First-principles data

InSe (C2/m) was studied in HSE06 hybrid DFT, where its computed bandgap energy equals 1.79 eV. In the lab, InSe (γ) shows a band gap of 1.25 eV (direct, bulk).

Within HSE06 hybrid DFT, NaAl(SO4)2 (C2/m) is found to have a computed bandgap energy of 7.71 eV.

As2O5 (I213) was studied in HSE06 hybrid DFT, where its computed bandgap energy equals 4.60 eV.

Ba3Th2O7 (I4/mmm) was studied in HSE06 hybrid DFT, where its computed bandgap energy equals 4.48 eV.

LaCrSb3 (Pbcm) was studied in r²SCAN+rVV10, where its computed bandgap energy equals 0.00 eV. Measurements on it find a band gap of 0 eV (metallic, no gap).

Within HSE06 with spin-orbit coupling, Bi2Ge2TeSe2S2 (P-3m1) is found to have a computed bandgap energy of 0.59 eV.

Within DFT (PBE), BeNiB (F-43m) is found to have a computed bandgap energy of 0.00 eV.

Within HSE06 hybrid DFT, AgAl3Te5 (P1) is found to have a computed bandgap energy of 2.45 eV.